Lattice constant c: calculated and measured

Mn3Ge (I4/mmm)
- experiment: 7.26 Å (tetragonal)
- experiment: 7.261 Å (tetragonal D0_22 Heusler)
- calculated, PBEsol: 6.978 Å

PbSb2Te4 (R-3m)
- experiment: 41.712 Å (trigonal)
- calculated, rev-vdW-DF2: 41.74 Å
- calculated, r2SCAN+rVV10: 42.39 Å

Na2Mn2O3 (P43212)
- experiment: 9.476 Å (293 K, diffraction)
- calculated, PBE+U: 9.449 Å

EuZnSbF (P4/nmm)
- experiment: 9.424 Å (powder)
- calculated, PBEsol: 9.038 Å